Calculated properties

Compound & Symmetry & Case & Functional & Remark & Result & observed \\
\hline
LaYAl₆ & P6̄m2, No. 187 & - & GGA-PBEsol & - & density of states N(E) averaged over approximately E_F ± 0.4 eV 0.347 states/eV per atom & - \\
HfSSe & P-6m2 & neutral Hf vacancy (next to 6 Se), 24-atom cell, from the pure elements & SCAN & doubtful: it includes the strain energy of another functional's geometry & E_form 5.2 eV & - \\
SnCdSeTe & R3m & - & GGA-PBEsol & - & calculated energy band gap 0.0 eV & - \\
ordered InP₀.₇₅As₀.₁₂₅Sb₀.₁₂₅ & Cm, No. 8 & - & AM05 & - & calculated energy band gap 0.0 eV & - \\
Ti₂WAl₉ & P4/mmm, No. 123 & - & GGA-PBEsol & - & density of states N(E) averaged over approximately E_F ± 0.4 eV 0.598 states/eV per atom & - \\
CoAl3 & R-3m & (11-20) surface, 8.4 Å film & GGA-PBEsol & - & calculated energy band gap 0.0 eV & - \\
MnCu & R3̄m, No. 166 & (112̄0)-oriented surface, 9.0 Å film & GGA-PBE & not the ground state & γ_surf 1.6 J/m² & - \\
K2ZrO3 & Pnma & - & WC & doubtful: it includes the strain energy of another functional's geometry & E_f -2.5 eV per atom & - \\
HfGeO₄ & I4₁/a, No. 88 & (101)-oriented surface, 8.8 Å film & GGA-PBEsol & - & electron affinity 2.9 eV & - \\
In4Ga2TeSe5 & Cm & - & PBE+D4 & - & conduction-band effective mass 0.08 mₑ & - \\
ordered Mg₀.₅Zn₀.₅F₂ & Cmmm, No. 65 & (100)-oriented surface, 13.4 Å film & GGA-PBEsol & - & electron affinity 4.8 eV & - \\
α-Co & P6₃/mmc, No. 194 & (0001)-oriented surface, 17.8 Å film & SevenNet-l3i5 (machine-learned potential) & - & γ_surf 1.7 J/m² & Co (β (HCP), P63/mmc): mean surface energy 2.1 J/m² \\
PbGe₇ & Pmm2, No. 25 & - & DFT-LDA & - & density of states N(E) averaged over approximately E_F ± 0.4 eV 0.079 states/eV per atom & - \\
Nb & - & (001) slab, about 10 Å thick, with Ti for the outermost Nb & PW91 & - & calculated energy band gap 0.0 eV & - \\
Ge₂Sb₂S₅ & P3̄m1, No. 164 & nanosheet, 1 layer & HSE06@PBE & - & calculated energy band gap 1.0 eV & - \\
Cu3Au-type Ag₃Au & - & (111)-oriented surface, 9.6 Å film & PW91 & - & work function Φ 4.6 eV & - \\
ordered PtPdSe₂Te₁.₅S₀.₅ & - & nanosheet & GGA-PBE & doubtful & ionisation energy 5.1 eV & - \\
dhcp Al & P63/mmc & (0001) surface, 7.1 Å film & GGA-PBE & - & work function Φ 3.8 eV & Al (Fm-3m): work function 4.28 eV (clean metal electrode) \\
ordered GaSe₀.₅S₀.₅ & R3m, No. 160 & nanosheet, 3 layers & r2SCAN+D3(BJ) & - & calculated smallest valence-to-conduction band gap at the same k-point 1.855 eV & - \\
Sr₃Zr₂SnO₉ & Cmmm, No. 65 & - & MACE-MPA-0 (machine-learned potential) & - & E_f -3.0 eV per atom & - \\
BN & P-6m2 & sheet, 3 layers & PBE0@PBE & - & calculated smallest valence-to-conduction band gap at the same k-point 6.670 eV & BN (hexagonal (h-BN), P63/mmc): smallest direct gap 6.4 eV (film, 300 K, photocurrent spectroscopy) \\
wurtzite HgS & P6₃mc, No. 186 & (112̄0)-oriented surface, 10.4 Å film & HSE & doubtful: the cells may differ in a second way, such as a distortion that only some of them made, so their differences needn't come from the stated change & calculated smallest valence-to-conduction band gap at the same k-point 1.977 eV & bulk HgS (red HgS, P3121): band gap 2.1 eV \\
CsAlS2 & C2/c & - & r²SCAN & - & V/N 31 A^3/atom & - \\
Sn₃PtSe₈ & C2/m, No. 12 & nanosheet, 1 layer & DFT-LDA & - & ionisation energy 6.0 eV & - \\
SrI₂ & Pnma, No. 62 & - & MACE-MPA-0 (machine-learned potential) & - & V/N 45 A^3/atom & volume 42.38 Å³/atom (diffraction) \\
Cd6SSe3Te2 & P3m1 & neutral Se-on-Cd antisite (site 1 of 6), 36-atom cell, from the pure elements & DFT-LDA & doubtful: it includes the strain energy of another functional's geometry & E_form 3.0 eV & - \\
CoNi₂Si₆ & I4/mmm, No. 139 & (100)-oriented surface, 3.8 Å film & r²SCAN & - & work function Φ 4.6 eV & - \\
4H-Ge & P6₃/mmc, No. 194 & (0001)-oriented surface, 6.6 Å film, hydrogen-capped & GGA-PBE & - & electron affinity 4.1 eV & - \\
SrAgNiAs2 & I-4m2 & (100) surface, 4.3 Å film & GGA-PBEsol & - & γ_surf 0.7 J/m² & - \\
CsCdBr₃ & P6₃/mmc, No. 194 & (101̄0)-oriented surface, 13.2 Å film & RPBE & doubtful: it includes the strain energy of another functional's geometry & γ_surf 0.1 J/m² & - \\
rocksalt ScP & - & (110)-oriented surface, 11.3 Å film & DFT-LDA & - & density of states N(E) averaged over approximately E_F ± 0.2 eV 0.241 states/eV per atom & - \\
CoNiB₂ & Amm2, No. 38 & - & GGA-PBE & doubtful: it includes the strain energy of another functional's geometry & E_f -0.3 eV per atom & - \\